DFT results

DFT (PBE) gives Lu₄AlGa₃O₁₂ (lutetium aluminum gallium oxide) (space group R3) a hole mass (harmonic mean over directions) of 1.855 m_e and an energy of mixing from LuAlO3 and LuGaO3 in the R32 structure of -0.211 meV/atom.
PET-MAD-S 1.6 (machine-learned potential) predicts that a neutral Ti-on-Nb antisite in Ti2TaNbRu4 (space group R-3m) (32-atom cell, from the pure elements) has a formation energy of -1.25 eV.
HSE06@PBE predicts that the (010) facet of CdAs (cadmium arsenide) (space group Pbca) (film thickness 7.8 Å) has a computed band gap of 1.17 eV.
PET-OMat-S+D3(BJ) (machine-learned potential) gives an ultrathin sheet of ScHO₂ (space group Cmc2₁) (1L) a cleavage energy of 1.00 J/m².
PBE+U gives BaPbTiSnO₆ (space group F4̄3m) (remark: doubtful: the cell and its end members may not have kept one structure) an energy of mixing from Ba2TiSnO6 and Pb2TiSnO6 in the Fm-3m structure of -0.761 meV/atom.
DFT (PBE) gives oxygen-site arsenic (site 4 of 4) in BaSrTi₂O₆ (barium strontium titanium oxide) (space group Pm) (sublattice concentration 1/18) (remark: doubtful: the moment doesn't fit the electron count, so bands are partly filled on this k-mesh) a net spin moment of the cell of 0.500 μB and a largest spin moment on one atom of 0.393 μB.
SevenNet-0+D3(BJ) (machine-learned potential) gives a sheet of Al2SeS (space group R3m) (3 layers) a cleavage energy of 0.29 J/m².
HSE06@PBE gives the (0001) surface of rhombohedral LaOF (space group R-3m) (6.7 Å film) an electron affinity of 0.90 eV.
DFT (LDA) predicts that bismuth-site selenium in In₂BiF (indium bismuth fluoride) (space group P4/nmm) (25% Se substitution) (remark: doubtful) has a density of states within about 0.4 eV of the Fermi level of 0.269 states/eV per atom.
PBE+D3(BJ) gives an ultrathin sheet of NaTiWO₄ (sodium titanium tungsten oxide) (space group P3m1) (2-layer) a mean distance to the nearest neighbour of 2.070 Å, a height between the outermost atoms of 18.59 Å and a mean spacing of the layers of 10.52 Å.
DFT (PBE) predicts that the (112̄0) facet of BiSb (bismuth antimonide) (space group R3m) (film thickness 9.0 Å) has a mean distance to the nearest neighbour of 3.012 Å, a distance between the film's outermost nuclei of 7.114 Å and a shortest distance between two atoms of 3.005 Å.
PBEsol+D3(BJ) gives an ultrathin sheet of Sn₂S₃Se (space group Cm) (1L) a hole mass (harmonic mean over directions) of 0.452 m_e.
PBE+D3(BJ) gives an ultrathin sheet of TaWSe₄ (tantalum tungsten selenide) (space group Pmmn) (2-layer) a cleavage energy of 0.62 J/m².
DFT (PBEsol) predicts that a neutral Si vacancy (site 2 of 2) in CSi5N8 (space group I-4) (56-atom cell) has a computed widest gap near the Fermi level of 1.511 eV and a computed gap between filled and empty levels of 0.264 eV.
DFT (PBEsol) gives Zn₄SnSiO₈ (space group F4̄3m) an electron effective mass of 0.24 electron masses.
DFT (PBEsol) gives Ta2Se (space group P4/nmm) a lattice constant a of 3.359 Å, a lattice constant c of 9.852 Å, a density of 13.17 g/cm³, a mean distance to the nearest neighbour of 2.713 Å and a shortest distance between two atoms of 2.664 Å. Experiment gives it a = 3.375, c = 9.832 Å.
DFT (PBEsol) gives Sn₂PbSi₃Ge₆ (space group Cm) a computed band gap of 0.00 eV.
DFT (PBEsol) gives the (100) surface of PdAg2 (space group C2/m) (8.5 Å film) a work function of 4.56 eV.
DFT (r2SCAN) predicts that SnO2 (space group I-42d) has a computed band gap of 2.75 eV. As measured, SnO2 (P42/mnm) has a band gap of 3.5 eV (approximate).
DFT (PBE) predicts that the W-Au compound WAu (space group Pm3̄m) (remark: doubtful: the cell and its end members may not have kept one structure) has an energy of mixing from W and Au in the Im-3m structure of 786.3 meV/atom.
DFT (r2SCAN) gives the (010) facet of Sb₂SSeTe (space group P2₁/m) (film thickness 8.1 Å) an electron affinity of 3.75 eV.
r2SCAN+D3(BJ) gives germanium-site antimony (site 1 of 2) in ScGe₂NbO₈ (space group I4̄) (sublattice concentration 1/4) (remark: doubtful: it includes the strain energy of another functional's geometry) a substitution energy of 2.50 eV.
PET-OMat-S (machine-learned potential) predicts that a neutral gold vacancy (4-fold site) in Th-Au-Al compound ThAu₂Al₂ (space group P4/nmm) (30-atom supercell, referenced to the pure elements) has a formation energy of 1.93 eV.
DFT (PBE) predicts that the (010) facet of Ta₂O₅ (tantalum oxide) (space group Cmmm) (film thickness 13.0 Å) has an electron affinity of 4.62 eV. In experiments on Ta2O5 (phase not stated), the electron affinity is 3.3 eV.